DFT results

r²SCAN+rVV10 run on spinel MgSc2Te4 finished: volume = 31 Å³/atom
r²SCAN+rVV10 run on YCuO3 (P63/mmc) finished: volume = 12 Å³/atom
DFT (r2SCAN) run on CaIrAs (#198) finished: volume = 22 Å³/atom
vdW-DF-cx run on gamma-GaSe (R3m) finished: volume = 24 Å³/atom; vs measured: GaSe (P63/mmc): volume 24.13 Å³/atom (diffraction)
r²SCAN+rVV10 run on InGaHfS5 (#164) finished: volume = 22 Å³/atom
DFT (r2SCAN) run on CoNiAs2 (#58) finished: volume = 14 Å³/atom
DFT (r2SCAN) run on Ra2Au3Ge5 (#72) finished: volume = 24 Å³/atom
r²SCAN+rVV10 run on BaMg2Sb2 (P-3m1) finished: volume = 32 Å³/atom; vs measured: volume 31.92 Å³/atom (diffraction)
r²SCAN+rVV10 run on Sn(NH2)2F2 (#12) finished: volume = 9 Å³/atom; vs measured: volume 9.46 Å³/atom (293 K, diffraction)
DFT (r2SCAN) run on LiTa(BO3)2 (#148) finished: volume = 10 Å³/atom
r²SCAN+rVV10 run on YRh4Si2 (P42/mnm) finished: volume = 15 Å³/atom
r²SCANh run on LiInSi2As4 (#82) finished: volume = 23 Å³/atom
DFT (r2SCAN) run on AgIn2S3Cl (#44) finished: volume = 23 Å³/atom
optB86b-vdW run on Li2H (#164) finished: volume = 12 Å³/atom
DFT (r2SCAN) run on Sc3AgN (#221) finished: volume = 17 Å³/atom
r²SCAN+rVV10 run on matlockite-type BaClF (P4/nmm) finished: volume = 23 Å³/atom; vs measured: volume 23.56 Å³/atom (diffraction)